crystal, space group, system, functional, result, expt.
Li4CuFeO4, P2/m, -, r2SCAN+rVV10, net magnetic moment μ 0.34 μB per atom, -
LiNbO3-type manganese titanate, -, at 2.5 GPa, r2SCAN, largest on-site spin moment 4.438 Bohr magnetons, "MnTiO3 (R3c) at ambient pressure: ordered moment 3.9 μB (for Mn, at 2 K, by neutron diffraction)"